[HSE06@PBE] Zn4TeSSe2 in Cm, +2.4% uniaxial strain along [010], other dimensions held: calculated VBM–CBM gap = 1.79 eV
[WC] TiPd2Ag4 in C2/m, at 10 GPa: N(E) within ~0.2 eV of EF = 0.463 states/eV per atom
[MGGAC] In3AlAs2Sb2 in P3m1, No. 156: me* = 0.10 m₀
[HSE06+D3] C4H6N6O3 in C2/c: calculated VBM–CBM gap = 3.44 eV
[PET-OMAD-S (machine-learned potential)] HfNb2Si2C5 in R3m, No. 160: ΔHf = 0.06 eV per atom
[PBEsol] TiPdGe in Pnma, at 5 GPa: calculated VBM–CBM gap = 0.00 eV
[PBEsol] Pb5CdSe3Te3 in P3m1, No. 156, -4.5% (11-20) biaxial strain, out-of-plane dimension fixed: average in-plane stress (tensile positive) = -6.730 GPa
[r2SCANh] beta-beryllium monoxide, uniaxially strained by -2% along [100]: calculated Eg (direct) = 9.146 eV; vs lab value: unstrained BeO (wurtzite, P63mc): band gap = 10.6 eV
[PBEsol] Ruddlesden–Popper SRO327 in I4/mmm, No. 139, strained +3.6% in shear between [110] and [001]: calculated VBM–CBM gap = 0.00 eV
[LDA] CoCrS2Br2, sheet, -1% uniaxial strain along a shortest lattice vector: total magnetic moment per atom = 0.50 Bohr magnetons per atom
[SevenNet-0+D3(BJ) (machine-learned potential)] ScSeF in C2/m: atomic volume = 17.9 Å^3/atom
[TM] BaCaNH in P63mc, No. 186, +2.4% axial strain along [0001] at fixed cross-section (remark: doubtful): hole effective mass mh* harmonically averaged over directions = 1.770 m₀
[CHGNet 0.3.0 (machine-learned potential)] FeGaO4 in I41md, -0.8% biaxial strain in the (001) plane: ΔE vs. the undeformed cell = 0.684 meV/atom, average in-plane stress (tensile positive) = -1.302 GPa
[LDA] IrCo3 in Pm-3m, No. 221, fixed IrPd3 cell: average Fermi velocity = 2.487 10⁵ m/s, spin polarization ratio near the Fermi energy = -57.62 %, maximum site-projected spin moment = 1.838 Bohr magnetons
[PET-MAD-S 1.6 (machine-learned potential)] HfAgZn6 in P4/mmm, No. 123: ΔHf = -0.13 eV per atom
[r2SCAN] VSn2 in P6422, No. 181, fixed NbSn2 cell: total magnetic moment per atom = 0.33 Bohr magnetons per atom